crystal & space group & case & functional & volume [Å³/atom] & measured \\
\hline
trigonal titanium(IV) oxide & P3$_2$21, No. 154 & +1.5% (0001) biaxial strain & PBEsol & 19.9 & unstrained TiO2 (P42/mnm): volume = 10.38 Å³/atom (diffraction) \\